formula & space group & experiment & theory & bulk modulus [GPa] \\
\hline
SrCa3Si4 & Pmm2 & - & r2SCAN meta-GGA & 53 \\
HgIn$_2$S$_4$ thiospinel & - & - & r2SCAN meta-GGA & 72 \\
rh-In$_2$O$_3$ & - & bulk modulus = 176 GPa (powder, room-temperature X-ray diffraction in a diamond anvil cell) & r²SCAN+rVV10 & 181 \\
Sc$_2$SiO$_5$ & P$\bar{1}$ & - & r2SCAN meta-GGA & 141 \\
HfZrN & Pmn21 & - & r2SCAN meta-GGA & 190 \\
Ru$_8$Os & I4/mmm & - & r2SCAN meta-GGA & 343 \\
ThAl4C4 & I4/m & - & r2SCAN meta-GGA & 172 \\
Sc$_6$Sn$_2$O & P$\bar{3}$m1 & - & r2SCAN meta-GGA & 85 \\